{"compound": "trigonal Sc3Ir2Co", "space_group": "P-3m1", "system": "neutral iridium vacancy (site 1 of 3), 36-atom supercell", "method": "r2SCAN meta-GGA", "DOS within ~0.4 eV of EF [states/eV per atom]": 0.453, "spin polarisation of the electronic states near the Fermi level [%]": -5.35, "net spin magnetisation per cell [μ_B]": 1.891, "largest local spin magnetic moment μ_spin [μ_B]": 1.245}
{"compound": "Ba2LaAg5S6", "space_group": "C2/m", "system": "Br substituting for S (next to 5 Ag), 1 in 12", "method": "DFT (PBEsol)", "remark": "doubtful: it relaxed to a cell whose proportions differ from the given one's by over 8%", "energy of substitution [eV]": 0.76}
{"compound": "tetragonal La5GaSe4(1 0 0) slab", "space_group": "I4/m", "system": "4.8-Å-thick slab", "method": "r2SCAN+D4", "DOS within ~0.2 eV of EF [states/eV per atom]": 0.757}
{"compound": "hexagonal SrPtAs(11-20) slab", "space_group": "P-6m2", "system": "4.3-Å-thick slab", "method": "HSE06 hybrid DFT", "computed VBM–CBM gap [eV]": 0.00, "measured": "bulk SrPtAs (P63/mmc): band gap 0 eV (a metal, no gap)"}
{"compound": "tetragonal WNi3Zn2", "space_group": "P4/mmm", "method": "r2SCAN+SOC", "computed VBM–CBM gap [eV]": 0.00}
{"compound": "orthorhombic Ag5CuSn2", "space_group": "Fmm2", "system": "neutral copper vacancy, vs. pure elements, 32 atoms/cell", "method": "OFR2", "remark": "doubtful: it includes the strain energy of another functional's geometry", "energy of formation [eV]": 0.12}
{"compound": "triclinic Zn6SiGe2O12", "space_group": "P1", "method": "r2SCAN meta-GGA", "hole conductivity effective mass (directional harmonic mean) [mₑ]": 3.330, "ω_max(Γ) of the simulation cell [1/cm]": 930.5, "mixing energy relative to Zn2SiO4 and Zn2GeO4 in the R-3 structure [meV/atom]": 2.970}
{"compound": "tetragonal SrGa6", "space_group": "P4/mmm", "system": "neutral strontium self-interstitial, 28-atom supercell", "method": "r2SCAN meta-GGA", "DOS within ~0.4 eV of EF [states/eV per atom]": 0.259}
{"compound": "tetragonal Pt2NiGa", "space_group": "P4/mmm", "system": "copper on the platinum site, 1 out of 16", "method": "DFT (PBEsol)", "DOS within ~0.4 eV of EF [states/eV per atom]": 0.815}
{"compound": "tetragonal Fe2CoPt(1 0 0) slab", "space_group": "I-4m2", "system": "7.2-Å-thick slab", "method": "r2SCAN meta-GGA", "work function [eV]": 4.40}
{"compound": "MnPd3Al4", "space_group": "P4/mmm", "system": "(110) surface, 6.3 Å film", "method": "DFT (PBEsol)", "net magnetization [Bohr magnetons per atom]": 0.34}
{"compound": "trigonal HfSn3S3Se5", "space_group": "P3m1", "system": "bismuth on the tin site (site 1 of 3), 1 out of 9", "method": "r2SCAN+rVV10", "computed energy gap between occupied and unoccupied states [eV]": 0.000}
{"compound": "NaBC", "space_group": "P63/mmc", "system": "Sr substituting for Na, 7.14% Sr", "method": "SOGGA11-X", "remark": "doubtful", "net spin magnetisation per cell [μ_B]": 0.000, "largest local spin magnetic moment μ_spin [μ_B]": 0.000}
{"compound": "monoclinic V2Te3", "space_group": "C2/m", "method": "r2SCAN+D3(BJ)", "cell volume per atom [A^3/atom]": 23.8}
{"compound": "rhombohedral HfZrSnS6", "space_group": "R3", "method": "SevenNet-l3i5+D3(BJ) (machine-learned potential)", "ΔEf [eV/atom]": -1.26}
{"compound": "HfFe4Al", "space_group": "F-43m", "system": "W substituting for Hf, 1 in 4", "method": "AM05", "DOS within ~0.4 eV of EF [states/eV per atom]": 0.840, "spin polarisation of the electronic states near the Fermi level [%]": 1.45, "net spin magnetisation per cell [μ_B]": 25.58, "largest local spin magnetic moment μ_spin [μ_B]": 1.782}